{"compound": "Ni5Zn2Ge", "space_group": "Pmm2", "method": "DFT (r2SCAN)", "atomic volume [Å³ per atom]": 11.3}
{"compound": "LuOCl", "space_group": "R-3m", "method": "DFT (r2SCAN)", "enthalpy of formation [eV atom⁻¹]": -3.37, "measured": "formation enthalpy -3.39 eV/atom (powder, 298 K, oxide melt drop solution calorimetry)"}
{"compound": "NdIrSi3", "space_group": "I4mm", "method": "DFT (PBE)", "bulk modulus B [GPa]": 128}
{"compound": "LuRhO3 perovskite", "method": "r²SCAN+rVV10", "atomic volume [Å³ per atom]": 10.9}
{"compound": "Sc2RhSi2", "space_group": "C2/c", "method": "DFT (r2SCAN)", "magnetic moment [μB/atom]": 0.00}
{"compound": "lutetium hafnium nickel phosphide (LuHfNi2P2)", "space_group": "P63/mmc", "method": "DFT (r2SCAN)", "enthalpy of formation [eV atom⁻¹]": -1.25}
{"compound": "manganese uranium fluoride (MnUF6)", "space_group": "Fm-3m", "system": "gap: HSE06, wavelength: 589, thickness: 500", "method": "r²SCAN+U with independent particles and HSE06's gap, at long wavelengths", "static refractive index in the independent-particle approximation": 1.44, "long-wavelength birefringence in the independent-particle approximation": 0.003}
{"compound": "chromium vanadium oxide (CrV2O5)", "space_group": "Cc", "method": "r²SCAN+U", "magnetic moment [μB/atom]": 0.75}
{"compound": "half-Heusler TiIrAs", "space_group": "F-43m", "method": "DFT (PBE)", "magnetic moment [μB/atom]": 0.00}
{"compound": "cesium rubidium magnesium germanide (CsRbMgGe4)", "space_group": "F-43m", "method": "DFT (r2SCAN)", "atomic volume [Å³ per atom]": 31.7}
{"compound": "potassium nickel aluminum fluoride (K2NiAlF6)", "space_group": "I4/mmm", "method": "r²SCAN+U", "enthalpy of formation [eV atom⁻¹]": -3.03}
{"compound": "sodium strontium lanthanum hydride (NaSrLaH6)", "space_group": "P3", "method": "hybrid DFT (HSE06)", "calculated Eg [eV]": 4.03}
{"compound": "intermetallic ZrBe2", "space_group": "P6/mmm", "method": "DFT (r2SCAN)", "calculated Eg [eV]": 0.00}
{"compound": "LuSbO4", "space_group": "P21/c", "method": "DFT (r2SCAN)", "magnetic moment [μB/atom]": 0.00}
{"compound": "magnesium aluminum selenide (Mg2Al2Se5)", "space_group": "Cc", "method": "r²SCAN+rVV10", "atomic volume [Å³ per atom]": 25.4}
{"compound": "radium hafnium oxide (RaHfO3)", "space_group": "Pm-3m", "method": "DFT (r2SCAN)", "magnetic moment [μB/atom]": 0.00}